formula & space group & system & theory & result & observed \\
\hline
MoTiSTe3 & P3m1 & - & rev-vdW-DF2 & length of lattice vector a 3.532 Å; lattice parameter c 13.48 Å; D_calc 6.372 g cm⁻³; average nearest-neighbor distance ⟨dNN⟩ 2.641 Å & - \\
Hf2SSeTe2 & Cm & -3% (100) biaxial strain & PBE+D3(BJ) & length of lattice vector a 26.59 Å; b 3.649 Å; lattice parameter c 6.329 Å; D_calc 8.006 g cm⁻³; average nearest-neighbor distance ⟨dNN⟩ 2.651 Å; shortest bond length from Hf to its first coordination sphere 2.502 Å & - \\
AlInO3 & R32 & +0.8% (11-20) biaxial strain & GGA-PBEsol & length of lattice vector a 5.215 Å; lattice parameter c 13.72 Å; D_calc 5.895 g cm⁻³; average nearest-neighbor distance ⟨dNN⟩ 1.974 Å; shortest bond length from Al to its first coordination sphere 1.920 Å; largest Al–ligand distance in the first coordination shell 1.996 Å & - \\
BaMgC2O6 & R-3m & - & GGA-PBEsol & length of lattice vector a 5.029 Å; lattice parameter c 16.44 Å; D_calc 3.896 g cm⁻³; average nearest-neighbor distance ⟨dNN⟩ 1.529 Å & a = 5.022, c = 16.77 Å (diffraction); BaMgC2O6 (norsethite, R32): density 3.838 g/cm³ (298 K, X-ray) \\
MoB2 & P63/mmc & +3% (11-20) biaxial strain & GGA-PBEsol & length of lattice vector a 2.959 Å; lattice parameter c 7.927 Å; D_calc 6.644 g cm⁻³; average nearest-neighbor distance ⟨dNN⟩ 1.969 Å; shortest bond length from Mo to its first coordination sphere 2.303 Å; largest Mo–ligand distance in the first coordination shell 2.378 Å & unstrained MoB2 (phase not stated): density 7.8 g/cm³ \\
Ni4Co3Fe3 & P4mm & uniaxially strained by -1% along [001] & GGA-PBE & length of lattice vector a 2.504 Å; lattice parameter c 17.71 Å; D_calc 8.662 g cm⁻³; average nearest-neighbor distance ⟨dNN⟩ 2.485 Å; shortest bond length from Fe to its first coordination sphere 2.504 Å; largest Fe–ligand distance in the first coordination shell 2.533 Å & - \\
Ta4VN5 & P-6m2 & +0.8% biaxial strain in the (0001) plane & r²SCAN & length of lattice vector a 2.935 Å; lattice parameter c 14.15 Å; D_calc 13.29 g cm⁻³; average nearest-neighbor distance ⟨dNN⟩ 2.198 Å; shortest bond length from Ta to its first coordination sphere 2.214 Å; largest Ta–ligand distance in the first coordination shell 2.232 Å & - \\
Be5Hf & P6/mmm & - & GGA-PBE & length of lattice vector a 4.530 Å; lattice parameter c 3.441 Å; D_calc 6.070 g cm⁻³; average nearest-neighbor distance ⟨dNN⟩ 2.237 Å; shortest bond length from Hf to its first coordination sphere 2.616 Å; largest Hf–ligand distance in the first coordination shell 2.844 Å & a = 4.534, c = 3.471 Å (CaZn5 type, X-ray diffraction), density 6.006 g/cm³ (X-ray density) \\
ordered Sn0.75Ge0.25O2 & P2 & uniaxially strained by +1% along [010] & GGA-PBEsol & length of lattice vector a 4.627 Å; b 5.709 Å; lattice parameter c 5.133 Å; D_calc 6.820 g cm⁻³; average nearest-neighbor distance ⟨dNN⟩ 1.967 Å; shortest bond length from O to its first coordination sphere 1.890 Å & - \\
Sn2InCu3Ag2 & Pm & P = 4.5 GPa & r²SCAN & length of lattice vector a 5.291 Å; b 4.127 Å; lattice parameter c 6.340 Å; D_calc 9.170 g cm⁻³; average nearest-neighbor distance ⟨dNN⟩ 2.623 Å; shortest bond length from In to its first coordination sphere 2.694 Å & - \\
nickeline (NiAs) & P63/mmc & P = 15 GPa & GGA-PBEsol & length of lattice vector a 3.504 Å; lattice parameter c 4.817 Å; D_calc 8.662 g cm⁻³; average nearest-neighbor distance ⟨dNN⟩ 2.355 Å; shortest bond length from As to its first coordination sphere 2.355 Å; largest As–ligand distance in the first coordination shell 2.355 Å & NiAs (NiAs type, P63/mmc) at ambient pressure: a = 3.6, c = 5.01 Å; NiAs (niccolite, P63/mmc) at ambient pressure: density 7.57 g/cm³ (273 K) \\
ordered GeS0.5Se0.5 & P21/m & uniaxially strained by -0.8% along [100] & rev-vdW-DF2 & length of lattice vector a 4.321 Å; b 3.802 Å; lattice parameter c 10.76 Å; D_calc 4.814 g cm⁻³; average nearest-neighbor distance ⟨dNN⟩ 2.496 Å; shortest bond length from S to its first coordination sphere 2.450 Å & - \\